Calculated properties

DFT (LDA) gives Ge₃Si₂C (I4̄m2, tetragonal) (P = 2.5 GPa) a volume per atom of 17.2 Å^3/atom.
WC gives alpha-GeTe a volume per atom of 26.2 Å^3/atom. In the lab, GeTe (Fm-3m) shows a volume of 27.27 Å³/atom (diffraction).